DFT results

Compound, Symmetry, System, lab value, Functional, Remark, Result
monoclinic scandium indium aluminum nitride Sc₃InAl₂N₆, C2, -, -, PET-OMat-S (machine-learned potential), without LO-TO splitting, top zone-centre optical mode 649 cm⁻¹
CdSiSeTe2, -, "sheet, -1% uniaxial strain in its plane, at right angles to a shortest lattice vector", -, PBE, -, average distance from each atom to its closest neighbor 2.770 Å; thickness t measured between outermost atomic centres 6.876 Å; shortest Cd nearest-neighbour distance 2.917 Å; longest Cd bond length in the first coordination shell 2.925 Å; lateral strain ε_lat (in-plane) 0.629 %
cadmium telluride, -, -, highest zone-centre phonon = 141 cm⁻¹ (Raman scattering), PBE, without LO-TO splitting, top zone-centre optical mode 131 cm⁻¹
trigonal TaSi₃C₂Ge₂, P3m1, -, -, GFN1-xTB (tight binding), -, volume 15.3 Å3/atom
hexagonal dinickel silicide, P6̄2m, -, -, WC, -, density of electronic states g(E) within roughly 0.2 eV on either side of the Fermi level 0.419 states/eV per atom
orthorhombic aluminum indium antimonide AlInSb₂, Ima2, -, -, PBE, doubtful: it includes the strain energy of another functional's geometry, total energy with respect to the P4̄m2-ordered phase 3.195 meV/atom
cubic perovskite KNiF3, Pm-3m, -3% biaxial strain in the (001) plane, -, PBE, -, volume 12.9 Å3/atom
MgTiO3, R3m, -, -, PBE, doubtful: the cell isn't fully relaxed, directionally averaged hole effective mass (harmonic mean) 1.509 mₑ
cubic intermetallic Li₂CdPb, Fm3̄m, -, volume = 18.71 Å³/atom (diffraction), LDA, -, volume 18.0 Å3/atom
B2 iron monoaluminide, -, "(001)-plane biaxial strain: +1.6%, cell clamped out of plane", -, EAM (force field), without LO-TO splitting, top zone-centre optical mode 245 cm⁻¹
beta-tin nitride, -, -, -, GLLB-SC, doubtful, directionally averaged hole effective mass (harmonic mean) 2.529 mₑ
tungsten molybdenum sulfide W₂MoS₆, -, "2D form, biaxially strained in plane by +0.5%", -, PBEsol, doubtful, directionally averaged hole effective mass (harmonic mean) 0.452 mₑ
SnGeSeTe, -, "2D form, -0.8% in-plane uniaxial strain perpendicular to the shortest lattice vector", -, HSE06@PBE, "doubtful: the step to a band edge, which was taken from another method's bands, may not hold here", valence band maximum below the vacuum level 3.92 eV
dhcp palladium, -, -, -, WC, -, density of electronic states g(E) within roughly 0.2 eV on either side of the Fermi level 2.249 states/eV per atom; average electron speed at the Fermi level 2.257 10⁵ m/s
cubic LaAlO3, Pm-3m, -1% biaxial strain in the (001) plane, "unstrained LaAlO3 (perovskite, R-3c): density = 6.532 g/cm³ (from unit-cell volume)", PBE, -, mass per unit volume 6.491 g/cm^3; average distance from each atom to its closest neighbor 2.050 Å; shortest Al nearest-neighbour distance 1.887 Å; longest Al bond length in the first coordination shell 1.921 Å; strain perpendicular to the (001) plane 0.766 %
hexagonal ruthenium niobium nitride RuNb₂N₃, P6̄2m, -, -, PBEsol, -, density of electronic states g(E) within roughly 0.4 eV on either side of the Fermi level 0.747 states/eV per atom
monoclinic SnPtS₂Se₂, P2/m, -, -, rev-vdW-DF2, -, ΔEf -0.45 eV atom⁻¹
tetragonal barium strontium tin oxide BaSr₂Sn₃O₉, P4/mmm, -, -, r²SCAN, -, volume 13.7 Å3/atom
Pt4PbBi2Sb, Pmm2, -, -, SevenNet-l3i5 (machine-learned potential), without LO-TO splitting, top zone-centre optical mode 163 cm⁻¹
tetragonal nickel aluminum germanide Ni₉Al₂Ge, P4/mmm, -, -, LDA, doubtful: it includes the strain energy of another functional's geometry, ΔEf -0.42 eV atom⁻¹
MgZn3SSe2Te, Pm, -, -, PET-OMAD-S (machine-learned potential), -, volume 23.8 Å3/atom
ψ-Au₃In₂, -, -, -, PBE, -, volume 22.0 Å3/atom
tetragonal zirconium titanium niobium nitride ZrTi₃NbN₅, I4mm, -, -, rev-vdW-DF2, -, density of electronic states g(E) within roughly 0.2 eV on either side of the Fermi level 0.388 states/eV per atom
tetragonal ScSbO₄, I4̄, -, -, PBE0, -, calculated energy gap 6.12 eV
monoclinic iron nickel oxide FeNiO₂, C2/m, +2% biaxial strain parallel to (100), -, PBE, -, magnetic moment 0.00 μB per atom
monoclinic indium gallium selenide In₂GaSe₃, C2/m, -, -, PBE, -, directionally averaged hole effective mass (harmonic mean) 0.247 mₑ
tetragonal cadmium zinc selenide CdZn₄Se₅, I4̄m2, -, -, PET-OMat-S (machine-learned potential), -, ΔEf -0.69 eV atom⁻¹
tetragonal Cs₂AuSbI₆, P4/mmm, -, -, PET-MAD-S 1.6 (machine-learned potential), without LO-TO splitting, top zone-centre optical mode 122 cm⁻¹
rhombohedral Mg₂TiGeO₆, R3, +1.6% strain applied along the [0001] axis, -, SCAN, -, me* 1.51 mₑ
CsCl-type silver bromide, -, -, AgBr (Fm-3m): volume = 24.07 Å³/atom (diffraction), PBEsol, -, volume 21.3 Å3/atom
rutile germanium dioxide, -, -, band gap = 4.6 eV (rutile), PBEsol, -, calculated energy gap 1.57 eV
rhombohedral KLaSTe, R3m, -, -, PET-OMat-S (machine-learned potential), -, bulk elastic modulus 29 GPa